| Formula | Symmetry | System | Functional | Remark | Result | experiment |
|---|---|---|---|---|---|---|
| hexagonal-diamond Ge | - | (11-20) biaxial strain, ε = +4.5% | LDA | - | V/N 24 Å3/atom | unstrained Ge (Fd-3m): volume = 22.63 Å³/atom (diffraction) |
| Cr3B4 | Immm | -1.6% uniaxial strain along [001] | r2SCAN | - | longest Cr–neighbour distance in the first coordination sphere 2.310 Å; strain averaged over the two transverse directions 0.374 % | - |
| Ca2AsH | P4/nmm | constrained to the Ca2SbH lattice | HSE06 | - | elastic constant C33 70.96 GPa; elastic constant C44 19.36 GPa; polycrystalline Poisson's ratio ν (Hill average) 0.237 | - |
| FrNa2LiCu2P2 | C2/m | at a pressure of 1 GPa | B3PW91 | - | theoretical minimum direct band gap 1.661 eV; median optical transition energy E_med 4.391 eV | - |
| SbInPAs | R3m | - | r2SCAN-L | - | theoretical band gap 0.0 eV | - |
| Zr2TiS3Se3 | R3 | - | r2SCAN+D3(BJ) | - | directionally averaged hole effective mass (harmonic mean) 0.281 m0 | - |
| Gd2Rh3Al | R-3m | - | HSE06 | - | electronic density of states near the Fermi level (within about 0.2 eV) 0.307 states/eV per atom; spin polarisation of the electronic states near the Fermi level 18.44 %; VRH shear modulus G 48.57 GPa; Young's modulus (Voigt–Reuss–Hill average) 129.7 GPa; elastic constant C11 223.8 GPa; elastic constant C12 61.13 GPa | - |
| BaZrPd2Sb2 | P-3m1 | (0001) biaxial strain, ε = -1.5% | r2SCAN | - | electronic density of states near the Fermi level (within about 0.2 eV) 0.457 states/eV per atom; strain energy Es 6.649 meV atom⁻¹; direction-averaged in-plane stress σip (positive for tension) -2.800 GPa | - |
| Ag2BiGaSe4 | P-1 | P-1 order | WC | doubtful: the cells may differ in a second way, such as a distortion that only some of them made, so their differences needn't come from the stated change | theoretical band gap 0.8 eV | - |
| SmSeF | P4/nmm | - | PBEsol | - | ρ 7.441 g cm⁻³; average nearest-neighbour interatomic distance 2.651 Å; cell length a 3.946 Å; length of lattice vector c 7.117 Å; Se-site bond length averaged over the 13 nearest neighbours 3.202 Å | a = 3.97, c = 7.1 Å (PbFCl type) |
| H6SeSBr2 | R3m | (0001) biaxial strain, ε = +1% | HSE06+D3 | - | cell length a 5.609 Å; length of lattice vector c 18.09 Å; ρ 2.798 g cm⁻³; average nearest-neighbour interatomic distance 1.609 Å; shortest Br nearest-neighbour distance 2.226 Å; longest Br–neighbour distance in the first coordination sphere 2.272 Å | - |
| BeLi2F4 | I-42m | - | r2SCAN+D3(BJ) | doubtful: it includes the strain energy of another functional's geometry | E_form -3.2 eV/atom | BeLi2F4 (phenacite type, R-3): formation enthalpy = -2273.6 kJ/mol (298.15 K, derived from calorimetric enthalpies of mixing) |